vanadium titanium silicide (VTiSi₂) (Pmmm, #47) | MACE-MPA-0 (machine-learned potential) (remark: without LO-TO splitting) | highest optical phonon frequency at Γ 370 cm^-1
CuPt-ordered GaP₀.₅As₀.₅, +1.5% uniaxial strain along [11-20], other dimensions held | MACE-MPA-0+D3(BJ) (machine-learned potential) (remark: without LO-TO splitting) | highest optical phonon frequency at Γ 343 cm^-1
NaAgCl2 (P3m1) | MACE-MPA-0 (machine-learned potential) (remark: without LO-TO splitting) | highest optical phonon frequency at Γ 211 cm^-1
iridium diselenide (IrSe₂) (P3̄m1, #164), +2.4% biaxial strain in the (0001) plane, other dimensions held | PBE+D3(BJ) (remark: without LO-TO splitting) | highest optical phonon frequency at Γ 210 cm^-1
NaCl-type potassium bromide | PBEsol (remark: without LO-TO splitting) | highest optical phonon frequency at Γ 113 cm^-1 [measured: KBr (Fm-3m): highest zone-centre phonon 115 cm⁻¹ (film, far-infrared transmission)]
Al₂BrP (P4/mmm, #123) | SevenNet-0 (machine-learned potential) (remark: without LO-TO splitting) | highest optical phonon frequency at Γ 134 cm^-1
NiCu₂ intermetallic (Fm3̄m, #225) | MACE-MPA-0 (machine-learned potential) (remark: without LO-TO splitting) | highest optical phonon frequency at Γ 237 cm^-1
ordered Ba₀.₅Ca₀.₅Si₂ (P2/m, #10) | PET-OMAD-S (machine-learned potential) (remark: without LO-TO splitting) | highest optical phonon frequency at Γ 433 cm^-1
1T-niobium disulfide | r2SCAN+rVV10 (remark: without LO-TO splitting) | highest optical phonon frequency at Γ 400 cm^-1 [measured: NbS2 (3-layer polytype, R3m): highest zone-centre phonon 450 cm⁻¹ (Raman spectroscopy)]
Al₆AsP₅ (P3m1, #156) | PET-OMAD-S (machine-learned potential) (remark: without LO-TO splitting) | highest optical phonon frequency at Γ 465 cm^-1
ordered HgSe₀.₅Te₀.₅ (R3m, #160) | MACE-MPA-0 (machine-learned potential) (remark: without LO-TO splitting) | highest optical phonon frequency at Γ 140 cm^-1
ordered Zr₅Al₀.₅Ga₀.₅Sb₃ (P3̄1m, #162) | PET-MAD-S 1.6 (machine-learned potential) (remark: without LO-TO splitting) | highest optical phonon frequency at Γ 348 cm^-1